First-principles data

Al3GaNPAs2 (Cm, #8) by DFT (PBEsol) -> E_onset (α = 10 μm⁻¹) 2.279 eV, reflectance R at λ = 589 nm 34.18 %, n(589 nm) 3.786, absorption index k at 589 nm 0.321, n(193 nm) 1.628, absorption index k at 193 nm 2.754
chalcopyrite AISe, biaxial ε_∥ = +0.5%, (110) plane by HSE06 hybrid DFT -> theoretical minimum direct band gap 0.980 eV, total energy per atom referenced to zero strain 0.316 meV atom⁻¹, average of the two in-plane principal stresses (tension taken as positive) 0.362 GPa; vs experiment: unstrained AgInSe2 (chalcopyrite, I-42d): band gap 1.2 eV (298 K)
orthorhombic inverse perovskite Ca3SiO (Pnma, #62), biaxial ε_∥ = -0.5%, (010) plane by HSE06 hybrid DFT -> theoretical band gap 0.61 eV; vs experiment: unstrained Ca3SiO (Pnma): band gap 0.87 eV (powder, diffuse reflectance)
Ga4Al2P3As3 (Pm, #6), +3.6% strain applied along the [100] axis by GW (G₀W₀@PBE) -> theoretical band gap 1.51 eV
MoCoSi4 (R-3m, #166) by MACE-MPA-0 (machine-learned potential) -> bulk elastic modulus 141 GPa
delafossite silver indium oxide by SevenNet-l3i5 (machine-learned potential) -> mean atomic volume 15.5 Å³ per atom; vs experiment: volume 14.63 Å³/atom (diffraction)
B2 NiTi by DFT (PBEsol) -> calculated density 6.762 g/cm³, mean nearest-neighbour distance 2.571 angstrom, lattice constant a 2.969 angstrom, average distance from the Ti site to its 8 nearest neighbors 2.571 angstrom; vs experiment: density 6.45 g/cm³ (high-temperature phase, Nitinol, near-equiatomic), a = 3.015 Å
Cs2Rb2KCuAs2 (R-3m, #166) by MACE-MPA-0 (machine-learned potential) -> elastic constant C44 3.12 GPa, Poisson's ratio (Voigt–Reuss–Hill average) 0.334, polycrystalline longitudinal sound velocity 2.282 km/s, S-wave velocity of the polycrystalline material 1.139 km/s, Debye temperature Θ_D from the average sound velocity 114.0 K
Ru3Co4Sn2 (P-3m1) by PET-OMat-S (machine-learned potential) (remark: not the ground state; without LO-TO splitting) -> top zone-centre optical mode 252 cm⁻¹
ordered BaIn2.5Al1.5 (P-4m2, #115) by r2SCAN meta-GGA -> theoretical band gap 0.00 eV
HgZn4S2Se3 (R3m, #160) by SevenNet-l3i5 (machine-learned potential) -> Hill shear modulus 19.86 GPa, Hill-averaged Young's modulus 53.52 GPa, elastic constant C11 88.87 GPa, elastic constant C12 44.69 GPa, elastic constant C13 39.14 GPa, elastic constant C33 103.7 GPa
Ti5Ge3O (P6_3/mcm, #193) by MACE-MPA-0 (machine-learned potential) -> bulk elastic modulus 167 GPa
Ti4CrCN4 (I4mm, #107) by DFT (PBEsol) -> magnetization M 0.24 Bohr magnetons per atom
SnBiSe2 (P21/m) by DFT-LDA (remark: doubtful: it includes the strain energy of another functional's geometry) -> heat of formation -0.33 eV atom⁻¹
Cs2SeCl2Br4 (I4/mmm, #139) by LC-ωPBE -> theoretical band gap 7.11 eV
ordered HgSe0.125Te0.875 (Pmm2, #25) by r2SCAN meta-GGA -> mean atomic volume 34.8 Å³ per atom
AuPbAs (P2_13, #198) by HSE06 hybrid DFT -> mean atomic volume 23.7 Å³ per atom
Ba3PtPd8 (R-3m), on the lattice of Ca3PtPd8 by r2SCAN meta-GGA -> mean nearest-neighbour distance 2.769 angstrom, first-shell ⟨d⟩ at the Ba site 3.290 angstrom
Fe5Ge2 (Ibam, #72), biaxial ε_∥ = -2%, (001) plane by SevenNet-0 (machine-learned potential) -> mean atomic volume 12.5 Å³ per atom
Ca2LaYCu2Se6 (Pm, #6) by HSE06 hybrid DFT -> heat of formation -1.73 eV atom⁻¹
Sr4SbAsBr2 (P21/m) by DFT (PBEsol) (remark: doubtful) -> electron effective mass 0.23 m₀
dicobalt trisulfide (R-3c, #167) by v2-sregTM -> density of states N(E) averaged over approximately E_F ± 0.2 eV 0.196 states/eV per atom
LaPd2P (Cmmm, #65) by DFT (PBEsol) -> heat of formation -1.03 eV atom⁻¹
Ti2Al5 (R-3m, #166) by r2SCAN meta-GGA -> lattice constant a 2.884 angstrom, c 47.95 angstrom, calculated density 3.326 g/cm³, mean nearest-neighbour distance 2.816 angstrom
CaO6Br2 (C2/c, #15) by TPSS -> theoretical band gap 4.15 eV
La2FeCdO6 (R-3, #148) by HSE06 hybrid DFT (remark: doubtful: the run may have ended in a false, metastable or unconverged electronic or spin state) -> highest spin magnetic moment among all atomic sites 2.152 μ_B
ordered AlP0.5As0.5 (P1, #1) by HSE06 hybrid DFT -> heat of formation -0.68 eV atom⁻¹
dicesium pentasulfide (C2/m, #12) by HSE06 hybrid DFT -> mean atomic volume 30.4 Å³ per atom; vs experiment: Cs2S5 (P212121): volume 31.99 Å³/atom (diffraction)
HfTaCr2C4 (R-3m, #166) by r2SCAN meta-GGA (remark: doubtful) -> heat of formation -0.41 eV atom⁻¹
ordered Si0.4Ge0.6 (R3m, #160) by PET-OMAD-S (machine-learned potential) -> mean atomic volume 21.5 Å³ per atom
CaCo7O12 (Im-3) by PET-OMat-S (machine-learned potential) (remark: not the ground state) -> bulk elastic modulus 182 GPa
Zn4ScAlO7 (P63/mmc) by mBJ -> theoretical minimum direct band gap 3.640 eV